HSE gives K2Al2As2O7 [P63mc] a calculated band gap of 5.83 eV. DD-r2SCANH with spin-orbit coupling predicts that NaCaYSe3 [Imm2] has a calculated band gap of 2.97 eV. r²SCAN predicts that Tc2Al3 [P-3m1] has a calculated band gap of 0.00 eV. QSGW predicts that NaPH2S4 [Fdd2] has a calculated band gap of 5.23 eV. DD-RSH-CAM with spin-orbit coupling predicts that SnB2O3F2 [P31m] has a calculated band gap of 7.14 eV. Experiment gives it a band gap of 5.1 eV (powder, UV-vis reflectance). r2SCAN+rVV10 predicts that Cs3K(TeO3)2 [P-3m1] has a calculated band gap of 3.76 eV. HSE gives CaPbBr4 [P21/c] a calculated band gap of 3.79 eV. HSE predicts that stannite Cu2HgGeS4 has a calculated band gap of 1.18 eV. When Cu2HgGeS4 (high-temperature orthorhombic, Pmn21) is measured, the band gap is 1.6 eV.